First-principles data

[r2SCAN] YMgIn3SnN6 (P21): shear modulus G = 51 GPa, Young's modulus = 135 GPa
[r2SCAN] magnesium silver antimonide (F-43m): shear modulus G = 21 GPa, Young's modulus = 57 GPa [measured: MgAgSb (I-4c2): Young's modulus = 55 GPa (polycrystal, nanostructure, indentation)]